Computed values

| Compound | Symmetry | Case | measured | Method | Remark | Result |
|---|---|---|---|---|---|---|
| B3 AlAs | - | germanium-on-arsenic substitution, q = -1, defect density 1×10²⁰ cm⁻³, without phonon-carrier scattering | - | HSE06 (partly with r2SCAN force constants) + T-matrix and Boltzmann transport | the same calculation in r2SCAN missed its lab check on dopants that give free carriers; the defect's scattering is probably a little low; the change in the bonds probably reaches beyond the atoms calculated | mean phonon-defect scattering rate from the force-constant change alone (0.5 THz) 0.0014 ns⁻¹; mean phonon-defect scattering rate from the force-constant change alone (1 THz) 0.025 ns⁻¹; mean phonon-defect scattering rate from the force-constant change alone (1.5 THz) 0.15 ns⁻¹; mean phonon-defect scattering rate from the force-constant change alone (2 THz) 0.79 ns⁻¹; mean phonon-defect scattering rate from the force-constant change alone (3 THz) 20 ns⁻¹; mean phonon-defect scattering rate from the force-constant change alone (4 THz) 14 ns⁻¹ |
| H_i defect in amorphous In-Ga-Zn oxide, cation ratio In:Ga:Zn = 2:1:3 | - | - | - | HISS | a learned potential made the glass; not checked against measurements; in r2SCAN it would probably ionise first at some sites | standard deviation over sites of the lowest single-hop barrier (charge -1, H moves among the metals) 0.30 eV |
| reaction 2 Ni(dmap)2(g) + 2 SiHCl3(g) → Ni2Si(s) + 4 CH3N(CH3)CH2C(CH3)O(g) + SiCl4(g) + 2 H2(g) + 2 HCl(g) | - | dmap: 1-dimethylamino-2-propoxide | - | RPBE//rev-vdW-DF2 | this method missed its lab check, putting depositions too far uphill | electronic reaction energy 0.31 eV; reaction free energy with each gas at 1 bar (200 °C) -4.72 eV; reaction free energy with each gas at 1 bar (300 °C) -5.62 eV; reaction free energy with each gas at 1 bar (400 °C) -6.53 eV |
| RuAl | Pm-3m | free-standing (111) nanofilm (thickness 1.12 nm), thickness 13 atomic layers, two Al-terminated surfaces, plus an ordered top-side N adlayer, areal density 6.5 at./nm² | - | RPBE on rescaled r2SCAN geometries | not checked against measurements | adsorption energy per N atom (against ½ N2, negative if bound, without zero-point energy) 0.41 eV |
| reaction Rh(acac)(cod)* → Rh(acac)* + cod* on Rh(111) precovered with 3.8 NH per nm² | - | 1.57 nm² cell, acac: acetylacetonate, cod: 1,5-cyclooctadiene | - | r2SCAN+rVV10//rev-vdW-DF2 | the same calculation in rev-vdW-DF2 missed its lab check on clean surfaces' barriers; the clean surface's value is doubtful; DFT didn't follow the whole path; the slab's lower magnetic state isn't used | energy of the transition state less that on the clean surface, both relative to the gas 1.58 eV |
| bare (0001) face of beta-Si3N4 | - | C atom (bonded to H and 2 C, and to Si of the surface; one of 2 alike) of intact adsorbed pyridine, adsorbed at a surface density of 0.67 × 10¹⁴ per cm² | - | r2SCAN ΔSCF on r2SCAN+rVV10 geometries | its lab check passed, but had no case like this; the surface is metastable, as it has a lower form | core-level C 1s binding energy (from the vacuum level of the adsorbate-free surface, calibrated to one measured line) 289.57 eV |
| underdense amorphous InGaZnO4 of density 5.53 g/cm³ | - | In atom (bonded to 5 O; 3.98 Å from the defect) at an O vacancy holding two H (charge +2; as one H on metal and a hydroxyl; the missing O was bonded to 1 In and 2 Ga; nearest metals Ga at 1.7 Å, In at 2.2 Å, Ga at 2.5 Å, Zn at 3.0 Å and Ga at 3.5 Å) | - | DFT-r2SCAN | such values missed their lab check, which had only other elements; a learned potential made the glass; the sign means little, as η is near 1 | quadrupole coupling C_Q of ¹¹⁵In -203 MHz; field-gradient asymmetry η 0.98 |
| the second intermediate in the aqueous cleavage of the Si-H bond of Si(SiH3)(NH2)(OH)-H (a cluster model of silicon with nitrogen) by F⁻ | - | 3 further explicit waters, etchant at 1 mol/L, associative path; at this point: adduct | - | ωB97M-V/SMD//B3LYP-D4 | - | Si-H Wiberg bond order (bond to the leaving group) 0.84; intrinsic atomic orbital charge on the central Si 1.26 e; intrinsic atomic orbital charge on the leaving H -0.23 e; Si-F Wiberg bond order (new bond) 0.45 |
| isolated neutral Cd–Hg diatomic system | - | lowest-energy electronic solution found, vs. two non-interacting atoms | - | scalar-relativistic MP2 | not checked against measurements | interaction energy (1.5 Å apart) 40.86 eV; interaction energy (1.6 Å apart) 26.82 eV; interaction energy (1.8 Å apart) 11.56 eV; interaction energy (2 Å apart) 4.949 eV; interaction energy (2.2 Å apart) 2.080 eV; interaction energy (2.4 Å apart) 0.834 eV |
| Ta | Im-3m | isolated [111] wire in vacuum, 0.98 nm in diameter,, 12 atoms in one repeat length | - | PBEsol + non-self-consistent spin-orbit coupling on rescaled r2SCAN geometries | functionals differ widely on its moments | density of states at the Fermi level 1.49 states/(eV atom) |
| gaseous Pt(CO)3(NH3) | - | name: amminetricarbonylplatinum | - | ωB97X-D3(BJ) | - | Pt-C distance (center to ligand) 1.940 Å; Pt-N distance 2.507 Å; C-Pt-C angle 116 degrees; smallest C-Pt-N angle 101 degrees; largest C-Pt-N angle 102 degrees |
| a shorted capacitor of tetragonal (P4mm) BaTiO3 (001) between TiN(001) electrodes | - | 16 cation planes thick, ending in TiO2 below and BaO above, rock-salt TiN strained to fit the film, abrupt single-domain model, polarized away from the top interface | - | r2SCAN+rVV10 | not checked against measurements | mean out-of-plane polar cation-anion offset in the bulk 0.14 Å |
| vacant N site near the junction of Si2N2O with the (001) surface of Si | - | at a depth of 3.2 Å in amorphous Si2N2O from interface 2, 3-fold coordinated by Si | - | DFT-HSE06 | one site in one model; one charge is only metastable; this method missed its lab check | transition level above valence band of Si (+1/0) 1.28 eV; transition level below conduction band of Si (+1/0) -0.16 eV; transition level above valence band of amorphous Si2N2O (+1/0) 2.95 eV; transition level below conduction band of amorphous Si2N2O (+1/0) 2.05 eV |
| zinc-blende InAs | - | zirconium-on-indium substitution, under the most favourable growth conditions for the dopant, Δμ_Zr = -2.44 eV and Δμ_In = -0.45 eV relative to the elemental phases | - | r2SCAN+rVV10 with HSE06 band edges + a hydrogenic model with r2SCAN's band mass | not checked against measurements | formation energy with Fermi level at valence band top (charge 0) 1.59 eV |
| amorphous SiO2 film surface with an areal OH density of 4.1/nm² | - | reaction OH* + pyrrole → NC4H4* + H2O, A = 1.45 nm², P = 10 Pa | - | transition-state theory on ωB97M-V//r2SCAN+rVV10 | r2SCAN+rVV10 missed its lab check on sticking probabilities; an approximate top, which may be no true saddle; one patch of a glass that a learned potential made; the slab has a lower form | log10 of the reverse rate constant in s⁻¹ (250 °C) 7.7; log10 of the reaction probability per collision (250 °C) -13.2 |
| unsupported 4-cation-layer slab model of the rutile (P42/mnm) TiO2 (110) surface | - | 2×1 supercell, 5 H2O adsorbed on each surface per 38 Å² cell | - | one-shot HSE06 on r2SCAN+rVV10 orbitals and geometries | this method missed its lab check; some molecules are loosely bound and turn easily; sensitive to the arrangement of H; the k-mesh can miss a band edge | ionisation energy (from the bulk band edge, mean of both faces) 7.32 eV |
| W | Im-3m | under a constant hydrostatic pressure of 4 GPa, in tension along [111], other stresses relaxed, stress and strain counted from the hydrostatic state | - | DFT-PBEsol | not checked against measurements | ideal tensile strength (first peak of the true stress) 43.5 GPa; engineering tensile strain at the peak stress 25 % |
| a-In–Ga–Zn–O with cation ratio In:Ga:Zn = 2:2:1 | - | Zn atom (neighbours O at 1.92, 1.94, 1.97 and 1.99 Å; nearest metal Ga at 3.16 Å; 2.46 Å from the defect) at interstitial H (charge +1; as a hydroxyl; nearest metals Zn at 2.5 Å, Zn at 2.7 Å, Ga at 2.8 Å, In at 2.8 Å and In at 2.9 Å) | - | LAK ΔSCF on r2SCAN geometries | not checked against measurements; a learned potential made the glass; without the cell's charged background, about 0.2 eV higher per unit of positive charge | core-level Zn 2p binding-energy shift (relative to its element's mean in the defect-free film) -0.25 eV |
| the gas-phase reaction Li(acnac) → Li + acnac | - | acnac: 4-methylamino-3-penten-2-onato | - | PBE0-D3(BJ) | - | Li-N distance to the leaving ligand in the reactant 1.873 Å; Li-O distance to the leaving ligand in the reactant 1.746 Å; total Wiberg-Mayer bond order to the leaving ligand 0.29; Bader charge on the leaving ligand in the reactant -0.90 e; electronic dissociation energy to unrelaxed fragments 475 kJ/mol |
| NaPd3O4 | Pm-3n | - | a = 5.648 Å (cubic NaPt3O4 type, powder, diffraction) | DFT-r2SCAN | - | lattice constant a 5.666 Å |
| gaseous AlCl(SMe)⁻ | - | singlet, anion of: chloro(methanethiolato)aluminium | - | ωB97X-D3(BJ) | - | Hirshfeld charge on the Al atom -0.15 e; Hirshfeld charge on the Cl atom -0.42 e; Hirshfeld charge on the methanethiolato ligand -0.43 e |
| gas-phase reaction SeCl2 → SeCl + Cl | - | - | - | PBE0-D3(BJ) | - | Se-Cl distance to the leaving ligand in the reactant 2.145 Å; total Wiberg-Mayer bond order to the leaving ligand 0.96; relaxed force constant of the bond that breaks 258 N/m; Bader charge on the leaving ligand in the reactant -0.32 e; electronic dissociation energy to unrelaxed fragments 263 kJ/mol |
| gaseous Mn(CO)2 | - | name: dicarbonylmanganese | - | ωB97M-V//ωB97X-D3(BJ) | - | ground-state spin multiplicity 4 |
| Si-I | - | niobium on a lattice site, q = -1, 2 unpaired spins | - | PBEsol (partly with r2SCAN force constants) + T-matrix | not checked against measurements; leaves out scattering by the defect's spin or reorientation; from a small supercell, whose images affect the defect strongly | resonant phonon-scattering frequency 1.9 THz |
| 5L WSe2 (AbA CaC AcA CbC BcB) | - | stacking written from the bottom layer up, anion sites capitalized | - | rev-vdW-DF2 | not checked against measurements | valence band maximum relative to the vacuum above -5.120 eV; conduction band minimum relative to the vacuum above -4.080 eV |
| clean Ru(0001) surface | - | reaction RuCp2 → C10H9Ru* + H* (by C-H scission; RuCp2 = bis(cyclopentadienyl)ruthenium) at a full inhibitor layer of butylphosphonic acid (bound by BuPO3H2 → PC4H10O3* + ½ H2; 5.7 per nm²), A = 1.57 nm², P = 10 Pa | - | transition-state theory on r2SCAN+rVV10 | not checked against measurements; a structure isn't fully relaxed; an inhibitor lifts off the surface, over an unknown barrier; from a constrained structure, not a true saddle; includes a rearrangement of the surface; the final products' energy is unknown; the inhibitors move aside, over an unknown barrier; the reference layer relaxed to a lower form; with estimated vibrations | log10 of the net rate per site in s⁻¹, ignoring competing reactions (150 °C) -53.5; log10 of the net rate per site in s⁻¹, ignoring competing reactions (250 °C) -43.4; log10 of the net rate per site in s⁻¹, ignoring competing reactions (350 °C) -36.4 |
| clean TiN (100) facet | - | reaction Ru(EtCp)(dmpd) → Ru(dmpd)* + EtCp* (Ru(EtCp)(dmpd) = (2,4-dimethylpentadienyl)(ethylcyclopentadienyl)ruthenium) at a full inhibitor layer of acetic acid (bound by AcOH → C2H3O2* + ½ H2; 5.6 per nm²), A = 1.78 nm², P = 10 Pa | - | transition-state theory on optB88-vdW//r2SCAN+rVV10 | not checked against measurements; a surface atom is drawn up, over an unknown barrier; from a constrained structure, not a true saddle; its electronic state is in doubt; the final products' energy is unknown; with estimated vibrations | log10 of the net rate per site in s⁻¹, ignoring competing reactions (150 °C) -70.9; log10 of the net rate per site in s⁻¹, ignoring competing reactions (250 °C) -57.6; log10 of the net rate per site in s⁻¹, ignoring competing reactions (350 °C) -48.5 |
| Ga-Zn-O in the amorphous phase (Ga:Zn at. ratio 1:5) | - | Zn atom (neighbours O at 1.94, 1.94 and 1.96 Å; nearest metal Zn at 2.94 Å; 2.03 Å from the defect) at an O vacancy (charge +1; the missing O was bonded to 4 Zn; nearest metals Zn at 1.5 Å, Zn at 2.0 Å, Zn at 2.0 Å, Zn at 2.9 Å and Zn at 3.5 Å) | - | DFT-r2SCAN | not checked against measurements; a learned potential made the glass; the isotropic part lacks core polarization; this form is never the stable one in HSE06 | isotropic ⁶⁷Zn hyperfine coupling 91.0 MHz; principal ⁶⁷Zn hyperfine value (smallest in size) 84.0 MHz; principal ⁶⁷Zn hyperfine value (middle in size) 85.0 MHz; principal ⁶⁷Zn hyperfine value (largest in size) 102 MHz |
| amorphous HfO2 film surface with an areal OH density of 6.7/nm² | - | methoxo(methyl)bis(methylcyclopentadienyl)hafnium adsorbed on a full inhibitor layer of butanethiol (bound by BuSH + OH* → C4H9S* + H2O; 3.3 per nm²), A = 1.19 nm², P = 10 Pa | - | transition-state theory on optB88-vdW//r2SCAN+rVV10 | not checked against measurements; one patch of a glass that a learned potential made; with estimated vibrations | log10 of the equilibrium fractional coverage by the intact molecule, ignoring reactions (250 °C) -3.0 |
| gaseous La(iPrCp) | - | name: (isopropylcyclopentadienyl)lanthanum | - | B2GP-PLYP-D3(BJ)//ωB97X-D3(BJ) | not checked against measurements; spin-contaminated | anion vertical detachment energy 0.54 eV |
| Al3Sc | Pm-3m | Nb_Al at the (111) APB, fault vector 1/2[1-10] | - | r2SCAN (VASP) | - | relaxation volume (far from the fault) 6.9 Å³ |
| dissociation of adsorbed SiH3Cl into SiH3* and Cl* on Si-terminated Mo5Si3(110) | - | - | - | harmonic transition-state theory on r2SCAN+rVV10//rev-vdW-DF2 | the same calculation in rev-vdW-DF2 missed its lab check on barriers; a lower path, on which other bonds change too, may exist; it probably has a faster way to split | log10 of the forward rate constant in s⁻¹ (200 °C) 0.5; log10 of the forward rate constant in s⁻¹ (300 °C) 2.6; log10 of the forward rate constant in s⁻¹ (400 °C) 4.1; log10 of the backward rate constant in s⁻¹ (300 °C, per site at unit coverages) -4.3; log10 of the reaction probability per collision from the gas (300 °C) -1.4 |